Simulation summary

r²SCAN+rVV10 gives CsPb2F6 (space group Fm-3m) a volume of 22.0 A^3/atom.
r²SCAN+rVV10 gives Sc3PS3 (space group Pm-3m) a volume of 19.9 A^3/atom.
r2SCAN predicts that niobium phosphide (NbP) (space group I4_1md) has a volume of 16.0 A^3/atom.
r2SCAN gives Th3P4-type Ti3N4 (space group I-43d) a volume of 9.1 A^3/atom.
r2SCAN gives Sc2GaSi (space group Amm2) a volume of 19.0 A^3/atom.
optB86b-vdW predicts that KAuBiBr (space group P4/nmm) has a volume of 33.8 A^3/atom.
r2SCAN gives Ba2Mg3PbSb3 (space group P-3m1) a volume of 33.5 A^3/atom.
As measured, BiFeO3 (R3c) has a volume of 12.36 Å³/atom (296 K, diffraction). r²SCANh gives rhombohedral bismuth ferrite a volume of 12.4 A^3/atom.
HSE06 gives GeSiSe4 (space group I-4) a volume of 27.6 A^3/atom.
r²SCANh gives Ba2TiTa2O6(BO3)2 (space group R-3) a volume of 13.4 A^3/atom.
r²SCAN+rVV10 gives PbSe3 (space group P-421m) a volume of 25.3 A^3/atom.
In the lab, FeGeO3 (C2/c) shows a volume of 11.36 Å³/atom (diffraction). r²SCAN+U gives iron metagermanate (FeGeO3) (space group P2/m) a volume of 14.1 A^3/atom.